[HSE03] TlGaGe2Te2 in R3m, sheet, 1 layer (remark: doubtful): electron affinity (EA) = 5.00 eV
[PBE] lautite (CuAsS), (001) slab, 5.5-Å-thick slab: electronic density of states near the Fermi level (within about 0.2 eV) = 0.323 states/eV per atom
[PBEsol] CeTe in Fm-3m: volume per atom = 30.3 Å^3/atom; vs experiment: volume = 31.95 Å³/atom (diffraction)
[HSE06@PBE] LiPF6 in R-3, under +3% of biaxial strain in the (0001) plane (on the ordered crystal's own axes): computed largest energy gap near the Fermi level = 9.893 eV, computed HOMO-LUMO gap = 9.893 eV
[PBE] Ag2GeS3 in Cmc21: volume per atom = 23.0 Å^3/atom; vs experiment: volume = 22.06 Å³/atom (diffraction)
[MACE-MPA-0 (machine-learned potential)] MgGeO3 in C2/m, (100) slab, 18.5-Å-thick slab: surface formation energy = 0.28 J/m2
[PBEsol] ordered Si0.5Ge2.5N4 in R-3m: average electron effective mass = 0.40 mₑ
[HSE06@PBE] BiSbS3 in R3m, isolated sheet, 1 monolayer: computed band gap Eg = 1.43 eV
[PBE] Li9Bi2Sb in Immm: computed band gap Eg = 0.33 eV
[PBEsol] Janus PtSSe in P3m1 (remark: doubtful): electronic density of states near the Fermi level (within about 0.2 eV) = 0.159 states/eV per atom
[PBE] SnSiO4, (010) film, about 10 Å thick ({110} on the underlying tetragonal axes), with Se for the outermost O: electronic density of states near the Fermi level (within about 0.2 eV) = 0.151 states/eV per atom
[LDA] Zr4C3N in R-3m: electronic density of states near the Fermi level (within about 0.4 eV) = 0.175 states/eV per atom
[LDA] ordered AlP0.5As0.25Sb0.25 in R3m, (11-20) slab, 8.1-Å-thick slab: electron affinity (EA) = 4.45 eV
[PET-MAD-S 1.6+D3(BJ) (machine-learned potential)] ordered Sc0.25In0.25Al0.5N in R-3m: volume per atom = 10.0 Å^3/atom
[HSE03] SnPbSSe in P3m1, (11-20) slab, 8.1-Å-thick slab (remark: doubtful: the cells may differ in a second way, such as a distortion that only some of them made, so their differences needn't come from the stated change): computed smallest direct gap = 1.440 eV
[PBE] Mo3Se2S4, isolated sheet: computed band gap Eg = 1.59 eV
[r2SCAN] GaAlSe3 in Cm: computed band gap Eg = 1.09 eV
[HSE06] Hf4ZrS10, As substituting for S (site 3 of 3) in a sheet, 10% As (remark: doubtful: the cells may be in different spin or electronic states, so their differences needn't come from the stated change): E_vac − EF = 6.62 eV
[PBEsol] Si2SnGe in Pm: volume per atom = 24.7 Å^3/atom
[LDA] Ge7C in P-43m: electronic density of states near the Fermi level (within about 0.4 eV) = 0.082 states/eV per atom, G_Hill = 60.92 GPa, E_Hill = 148.8 GPa, highest Gamma-point phonon wavenumber of the calculated cell = 509.2 cm^-1, enthalpy of mixing ΔH_mix with respect to pure Fd-3m carbon and Fd-3m germanium = 313.7 meV per atom, VRH Poisson's ratio = 0.221
[PBEsol] IrO2 in P42/mnm, neutral B at an interstitial site, cell size N_atoms = 24: electronic density of states near the Fermi level (within about 0.4 eV) = 0.397 states/eV per atom
[PBE] ZnSnN2 in P-6m2, neutral O at an interstitial site, cell size N_atoms = 32: electronic density of states near the Fermi level (within about 0.4 eV) = 0.106 states/eV per atom
[revPBE] GaAl2As3 in I-4m2, (100) slab, 8.1-Å-thick slab (remark: doubtful: it includes the strain energy of another functional's geometry): surface formation energy = 0.61 J/m2
[HSE06@PBE] rutile SnO2 in P42/mnm, (001) surface, 4.8 Å film: computed smallest direct gap = 2.265 eV; vs experiment: bulk SnO2 (P42/mnm): band gap = 3.6 eV (300 K, optical)
[PBEsol] BeCo in Pm-3m, (110) slab, 10.9-Å-thick slab: electronic density of states near the Fermi level (within about 0.2 eV) = 1.005 states/eV per atom, spin polarization around the Fermi energy = -50.89 %, maximum local spin moment = 0.891 μB
[LDA] GeSi4C in P3m1, (11-20) slab, 3.6-Å-thick slab: ionization energy = 5.05 eV
[PBE] ScNbO4 in Pmc21: lattice constant a = 3.350 angstrom, b-axis lattice constant = 5.380 angstrom, lattice parameter c = 7.506 angstrom
[PBE] InAlO3 in C2/m, (100) surface, 19.2 Å film: surface formation energy = 0.39 J/m2
[r²SCAN+D4] ordered BiSbSe1.5Te1.5 in Pm: directionally averaged hole effective mass (harmonic mean) = 0.126 mₑ
[HSE06@PBE] YAlO3 in R-3c: computed smallest direct gap = 7.011 eV
[r2SCAN] SiGe4C7 in Cm: formation enthalpy = 0.80 eV atom⁻¹
[LDA] CsKSnCl6 in F-43m, (110) surface, 14.9 Å film: electron affinity (EA) = 4.93 eV